{"formula": "FeGa", "sg": "Cmcm", "xc": "HSE12", "remark": "not the ground state", "cell volume per atom [Å³/atom]": 14.4, "lab value": "FeGa (R-3m): volume = 13.33 Å³/atom (diffraction)"}
{"formula": "Ti2VNi", "sg": "P4/mmm", "xc": "r2SCAN", "cell volume per atom [Å³/atom]": 14.1}
{"formula": "MgZn2Se2Te", "sg": "Imm2", "xc": "r2SCAN+rVV10", "E_f [eV/atom]": -0.88}
{"formula": "kesterite Cu2ZnSnS4", "case": "ε_biax = +2.4% in the (001) plane", "xc": "PBEsol", "theoretical bandgap [eV]": 0.00}